Calculated properties

Nb2WCN2 in P3m1
functional: DFT (PBE)
formation energy: -0.83 eV per atom

AgBiPI in R3m
functional: DFT (PBE)
remark: doubtful: it includes the strain energy of another functional's geometry
formation energy: -0.05 eV per atom

sodium lithium silver selenide (NaLiAg2Se2) in P4mm
functional: PET-OMat-S (machine-learned potential)
formation energy: -0.62 eV per atom

LiHTa2O6 in R3
functional: rSCAN
remark: doubtful: it includes the strain energy of another functional's geometry
formation energy: -2.39 eV per atom

Co-Pt compound CoPt in Pm-3m
functional: revPBE
formation energy: 0.08 eV per atom
experimental value: CoPt (P4/mmm): formation enthalpy -25 kJ/mol (thermochemical compilation)

Sc2Bi2AsCl in P3m1
functional: r2SCAN+D3(BJ)
formation energy: -0.72 eV per atom

Cu2TeSe in P-6m2
functional: DFT (PBEsol)
formation energy: -0.02 eV per atom

β-Li3PO4
functional: DFT (r2SCAN)
remark: doubtful: it includes the strain energy of another functional's geometry
formation energy: -2.65 eV per atom
experimental value: formation enthalpy -2096 kJ/mol (powder, 298.15 K, evaluated thermochemical data)

GeSc2Te4 in I-4m2
functional: SevenNet-0 (machine-learned potential)
formation energy: -0.85 eV per atom

Cd3HgZn2Te6 in Cm
functional: DFT (PBE)
formation energy: -0.39 eV per atom

CuAl3 in Cmmm
functional: DFT (PBEsol)
formation energy: -0.05 eV per atom

Ca-Ta-Pb compound CaTa2Pb2 in P4/nmm
functional: LAK
remark: doubtful: it includes the strain energy of another functional's geometry
formation energy: 0.77 eV per atom

Ga4N3P in P-6m2
functional: r2SCAN+D3(BJ)
formation energy: 0.23 eV per atom

MoAs in I41md
functional: DFT (PBE)
remark: doubtful: it includes the strain energy of another functional's geometry
formation energy: -0.17 eV per atom

SiO2 in I4_1/amd
functional: DFT (PBE)
formation energy: -2.56 eV per atom
experimental value: SiO2 (alpha quartz, P3121): formation enthalpy -910.94 kJ/mol

TlCu4S3 in P4/mmm
functional: DFT (r2SCAN)
formation energy: -0.32 eV per atom

potassium scandium tantalum oxide (K2ScTa2O8) in P4/mmm
functional: DFT (PBE)
formation energy: -2.31 eV per atom

In4S3Te3 in C2/m
functional: PBE+D3(BJ)
formation energy: -0.40 eV per atom

tin silicide (SnSi5) in Amm2
functional: DFT (r2SCAN)
formation energy: 0.10 eV per atom

hexagonal Ni3N
functional: RPBE
remark: doubtful: it includes the strain energy of another functional's geometry
formation energy: 0.11 eV per atom

SiSn in Fm-3m
functional: DFT-LDA
formation energy: 0.34 eV per atom

WGeSi in Cm
functional: PW91
remark: doubtful: it includes the strain energy of another functional's geometry
formation energy: -0.06 eV per atom

Tl2ClBr in P4/mmm
functional: DFT (PBE)
formation energy: -0.95 eV per atom

TiCrCSi in R3m
functional: AM05
remark: doubtful: it includes the strain energy of another functional's geometry
formation energy: -0.44 eV per atom

molybdenum tungsten oxide (MoWO6) in P4/mmm
functional: DFT-LDA
formation energy: -2.44 eV per atom

Sb2GaAs3 in I-4m2
functional: DFT-LDA
formation energy: 0.17 eV per atom

nickel palladium silicide (NiPdSi2) in P2_1
functional: DFT (PBEsol)
formation energy: -0.44 eV per atom

titanium oxide (TiO2) in P3_221
functional: SevenNet-0 (machine-learned potential)
formation energy: -3.05 eV per atom
experimental value: TiO2 (rutile, P42/mnm): formation enthalpy -944.6 kJ/mol (298 K)

Cs3RbLi2In2F12 in R3m
functional: DFT (PBEsol)
formation energy: -2.77 eV per atom

tantalum phosphide (TaP) in I4_1md
functional: DFT (PBEsol)
formation energy: -1.02 eV per atom

scandium copper indium oxide (ScCu3In2O6) in C2/m
functional: DFT (PBE)
remark: doubtful: it includes the strain energy of another functional's geometry
formation energy: -1.47 eV per atom

indium gallium aluminum oxide (In2GaAlO6) in Cm
functional: MACE-MPA-0 (machine-learned potential)
formation energy: -2.03 eV per atom